DFT results

Within SevenNet-l3i5 (machine-learned potential), BaSrTaNbO6 in F-43m is found to have a volume of 14.0 Å³ per atom.

U2ReAl3 in P63/mmc was studied in DFT-PBEsol, where its volume equals 17.7 Å³ per atom.

Sc5SiS4 in I4/m was studied in PET-MAD-S 1.6 (machine-learned potential), where its volume equals 18.3 Å³ per atom.

Within DFT-PBEsol, Ca2ZnN2 in I4/mmm is found to have a volume of 15.7 Å³ per atom. As measured, it has a volume of 16.26 Å³/atom (diffraction).

Ag2GaAl4 in R-3m was studied in DFT-PBEsol, where its volume equals 16.4 Å³ per atom.

Rh3Co5 in I-4m2 was studied in PET-OMat-S (machine-learned potential), where its volume equals 12.2 Å³ per atom.

Within PET-OMAD-S (machine-learned potential), AuSn4Sb in C2/c is found to have a volume of 25.7 Å³ per atom.

Within DFT-HSE06, Cs3Cl2Br in P-3m1 is found to have a volume of 45.6 Å³ per atom.